* GeS₄Sb₂ (space group I4̄m2): DFT-r2SCAN formation enthalpy -0.2 eV per atom
* MnNiPdPt (space group Pmmm): RPBE (remark: doubtful: it includes the strain energy of another functional's geometry) formation enthalpy -0.2 eV per atom
* FeMnOS (space group R3m): DFT (LDA) (remark: doubtful: it includes the strain energy of another functional's geometry) formation enthalpy -0.8 eV per atom
* ordered W₀.₅Mo₀.₅O₂ (space group Cmmm): DFT-PBE formation enthalpy -1.9 eV per atom
* Al₂HfO₆Pb (space group Imm2): revPBE (remark: doubtful: it includes the strain energy of another functional's geometry) formation enthalpy -2.5 eV per atom
* ordered Sn₀.₁Si₀.₄Ge₀.₅ (space group I4̄m2): DFT-PBE formation enthalpy 0.1 eV per atom
* InO₃Sc (space group Cm): DFT-PBEsol formation enthalpy -2.6 eV per atom
* O₄TaTi (space group Pnc2): DFT-PBEsol formation enthalpy -2.9 eV per atom
* B₂C₃Ni₉Zn₃ (space group P6̄2m): DFT-PBE formation enthalpy 0.0 eV per atom
* BiGe₂ScSe₅ (space group P3m1): DFT (LDA) (remark: doubtful: it includes the strain energy of another functional's geometry) formation enthalpy -0.6 eV per atom
* CsAgMoS4 (space group F-43m): DFT-PBEsol formation enthalpy -0.5 eV per atom
* AlB₄Ga₃N₄Sb₄ (space group P6̄m2): PBE+D3(BJ) formation enthalpy 0.5 eV per atom
* Pb2ZrTiO6 (space group Fm-3m): DFT-PBEsol formation enthalpy -2.5 eV per atom
* SSeW (space group P6̄m2): PBE+D3(BJ) formation enthalpy -0.7 eV per atom
* HfSiO4 (space group F-43m): DFT-PBE formation enthalpy -3.1 eV per atom [experimental value: HfSiO4 (hafnon (zircon structure), I41/amd): formation enthalpy = -2050.6 kJ/mol (298 K, drop solution calorimetry)]
* CdPbSe₂ (space group P3m1): DFT-PBEsol formation enthalpy -0.4 eV per atom
* PtSn4 (space group Ccce): DFT (LDA) formation enthalpy -0.3 eV per atom
* GaAlPSb (space group I212121): SevenNet-0+D3(BJ) (machine-learned potential) formation enthalpy -0.2 eV per atom
* BaPbHf2O6 (space group Pmm2): MS2 (remark: doubtful: it includes the strain energy of another functional's geometry) formation enthalpy -3.1 eV per atom
* NPa (space group P6₃mc): revTPSS formation enthalpy -1.1 eV per atom
* AgCrO₄Si (space group Pnma): PBE+U formation enthalpy -2.2 eV per atom
* post-perovskite F₃MgNa, initial space group Cmc21: DFT (LDA) (remark: doubtful: it includes the strain energy of another functional's geometry) formation enthalpy -3.5 eV per atom [experimental value: F3MgNa (Pnma): formation enthalpy = -1702 kJ/mol (powder, 298 K, precipitation calorimetry)]
* CuIn₄Ni₆Pd (space group Pmm2): PW91 (remark: doubtful: it includes the strain energy of another functional's geometry) formation enthalpy 0.0 eV per atom
* N₃Nb₂Ta (space group P3̄m1): SevenNet-0 (machine-learned potential) formation enthalpy -0.9 eV per atom
* InS₂Ta (space group P6₃/mmc): PET-MAD-S 1.6 (machine-learned potential) formation enthalpy -1.0 eV per atom
* C₅Hf₃W₂ (space group I4̄m2): DFT-PBEsol formation enthalpy 0.0 eV per atom
* AlCuMo₃Nb₃ (space group Pmm2): PET-OMat-S (machine-learned potential) formation enthalpy 0.0 eV per atom
* PdPtTe₂ (space group R3m): rev-vdW-DF2 (remark: doubtful) formation enthalpy -0.2 eV per atom
* Cu₃Rb₂S₄ (space group Fmmm): DFT-r2SCAN formation enthalpy -0.6 eV per atom
* Li₆O₆W (space group R3̄): DFT-r2SCAN formation enthalpy -2.3 eV per atom
* ordered MoS₁.₂₅Se₀.₇₅ (space group Pm), Pm-ordered, unlike-pair fraction 35%: rVV10 (remark: doubtful: it includes the strain energy of another functional's geometry) formation enthalpy -0.8 eV per atom
* SeSn (space group F4̄3m): RPBE (remark: doubtful: it includes the strain energy of another functional's geometry) formation enthalpy -0.2 eV per atom [experimental value: SeSn (Pnma): formation enthalpy = -94.1 kJ/mol (298 K)]